Simulation summary

Within PBEsol, Hg2Cd2Se3Te [P-4m2] is found to have a G_H of 14.30 GPa, a Hill Young's modulus E_H of 39.08 GPa, a C11 of 72.96 GPa, a C12 of 31.67 GPa, a C13 of 43.18 GPa and a C33 of 58.39 GPa.
Mo2NbHfN4 [P2/m, #10] was studied in PET-MAD-S 1.6 (machine-learned potential), where its E_f equals -0.96 eV/atom.
Al4InP5 [R3m, #160] (external pressure of 1.5 GPa) was studied in HSE06, where its computed energy band gap equals 1.73 eV.
Within vdW-DF-cx, Heusler SnCo2Hf [Fm-3m, #225] is found to have a volume of 15.0 Å³/atom. When it is measured, the volume is 15.03 Å³/atom (diffraction).
Within r2SCAN, LaY3O6 [Cm] is found to have a volume of 14.3 Å³/atom.
Cu6SnWSe4S4 [Imm2] was studied in B3LYP+SOC, where its volume equals 22.9 Å³/atom.
WMo3Te8 [P-6m2, #187] was studied in rev-vdW-DF2, where its E_f equals -0.14 eV/atom.
SnCaSeO6 [P312, #149] was studied in PBEsol, where its computed minimum vertical band gap equals 2.549 eV.
AlGaBP3 [P3m1, #156] ((0001)-plane biaxial strain: +1.5%) was studied in PBEsol, where its volume equals 17.7 Å³/atom.
V4NbC4 [I4/m] was studied in PBEsol, where its bulk modulus equals 250 GPa.
Within PBEsol, Zr2Na2RbCsO6 [Amm2, #38] is found to have a G_H of 18.06 GPa, a Hill Young's modulus E_H of 48.91 GPa, a highest phonon frequency at q = 0 for the cell used in the calculation of 707.1 cm⁻¹, a Poisson's ratio ν_H in the Hill approximation of 0.354, a polycrystalline longitudinal elastic wave velocity v_l of 4.258 km s⁻¹ and a polycrystalline shear wave velocity of 2.023 km s⁻¹.
Within HSE06, HgZn3S4 [Cm] (at 1 GPa) is found to have a volume of 21.1 Å³/atom.
Within LDA, Ge2C3 [R3m, #160] is found to have an E_f of 0.71 eV/atom.
Sn2S2SeTe [P3m1] was studied in r2SCAN+rVV10, where its volume equals 26.1 Å³/atom.
Within PBEsol+SOC, NiIrSrBaO6 [F-43m, #216] is found to have a highest spin moment of any atom of 1.638 μ_B and a largest orbital moment magnitude on any atom of 0.110 μ_B.
Within r2SCAN+rVV10, Hg4Si3GeTe4 [P3m1, #156] is found to have a volume of 25.5 Å³/atom.
AuIn2LuO6 [P-1, #2] was studied in MACE-MPA-0 (machine-learned potential), where its bulk modulus equals 142 GPa.
Within r2SCAN, CuLaMg [P4/nmm, #129] is found to have a volume of 23.8 Å³/atom.
GaAlIn2As2Sb2 [Pm, #6] ((001)-plane biaxial strain: +3%) was studied in r2SCAN, where its lattice parameter a equals 6.298 Å, its lattice constant b equals 4.452 Å, its lattice parameter c equals 8.533 Å, its D_calc equals 4.996 g/cm^3, its mean nearest-neighbour distance equals 2.607 Å and its smallest first-neighbour distance of indium equals 2.698 Å.
Within PET-OMat-S (machine-learned potential), Zn2Cd3Se2Te3 [Imm2, #44] ((010)-plane biaxial strain: -2%) (remark: without LO-TO splitting) is found to have a maximum zone-center phonon frequency (no LO-TO splitting) of 192 cm⁻¹.
Within r2SCAN, calcium metaantimonate [C2/m, #12] is found to have a D_calc of 5.007 g/cm^3, a mean nearest-neighbour distance of 1.981 Å, a lattice parameter a of 10.04 Å, a lattice constant b of 3.914 Å, a lattice parameter c of 7.307 Å and a lattice parameter β (conventional cell) of 118.8 °.
strontium zinc oxide [P3121, #152] was studied in MACE-MPA-0 (machine-learned potential), where its volume equals 15.8 Å³/atom. Measurements on SrZnO2 (Pnma) find a volume of 13.90 Å³/atom (diffraction).
CdAg2SiTe4 [I-42m, #121] was studied in r2SCAN, where its volume equals 31.6 Å³/atom.
Sc3InAlN5 [R3m] was studied in MS1, where its volume equals 11.2 Å³/atom.